According to MACE-MPA-0 (machine-learned potential), Pd2Ga2Ge in P-3m1 has a lowest optical phonon at the zone centre (negative if imaginary) of 71.03 cm⁻¹.
At the DFT-PBEsol level, Hf$_{4}$InC$_{2}$As in P$\bar{6}$m2 shows a lowest optical phonon at the zone centre (negative if imaginary) of 61.43 cm⁻¹, a resistivity from phonons at 300 K (in the basal plane) of 16.68 μΩ cm, a resistivity from phonons at 300 K (along c) of 51.42 μΩ cm, an electron-phonon coupling constant λ of 0.332 and an electrons' mean free path at 300 K of 7.928 nm.
According to WC, PdNiO$_{2}$ (palladium nickel oxide) in R$\bar{3}$m (under biaxial strain of +1% in the (0001) plane) (remark: without LO-TO splitting) has a highest zone-center phonon frequency of 633 cm⁻¹.
According to DFT-PBEsol, MgH2 in Pnma has a calculated smallest direct gap of 3.210 eV.
According to DD-RSH-CAM, chalcopyrite-type ZnSiP$_{2}$ has a calculated band gap of 1.96 eV. As measured, it has a band gap of 2.13 eV (chalcopyrite, 300 K, pseudodirect, undoped).
At the BEEF-vdW level, LaFBrI in R3m shows a volume of 31.6 Å³ per atom.
According to PET-OMAD-S (machine-learned potential), Li$_{2}$BaMg$_{2}$Ge$_{2}$ (lithium barium magnesium germanide) in R$\bar{3}$m has a volume of 22.3 Å³ per atom. Measurements on Li2BaMg2Ge2 (R-3m) find a volume of 22.88 Å³/atom (298 K, diffraction).
According to DFT-r2SCAN, SrCu4Sb2 in R-3m has a density of 7.151 g/cm³, a mean distance to the nearest neighbour of 2.700 Å, a lattice constant a of 4.345 Å, a lattice constant c of 24.94 Å and a mean distance from the Sb site to its 10 nearest neighbours of 2.893 Å.
At the DFT-PBEsol level, Ni$_{4}$Sn$_{5}$Ge$_{3}$ (nickel tin germanide) in P$\bar{4}$3m shows a formation energy of -0.20 eV per atom.
At the rev-vdW-DF2 level, Hf$_{2}$S (hafnium sulfide) in P6$_{3}$/mmc (under biaxial strain of -1.5% in the (0001) plane) (remark: doubtful) shows a density of states within about 0.2 eV of the Fermi level of 0.503 states/eV per atom.
According to DFT (LDA), Ba$_{2}$ZrPbO$_{6}$ (barium zirconium lead oxide) in Fm$\bar{3}$m has a mean electronic relative permittivity of 5.090, a long-wavelength refractive index (mean over directions) of 2.256 and a birefringence (extraordinary less ordinary index) of 0.000.
According to DFT-r2SCAN, intermetallic Sc$_{2}$Au$_{3}$Zn in P$\bar{3}$m1 has a density of 11.38 g/cm³, a mean distance to the nearest neighbour of 2.791 Å, a lattice constant a of 4.696 Å, a lattice constant c of 5.702 Å and a mean distance from the Au site to its 8 nearest neighbours of 2.878 Å.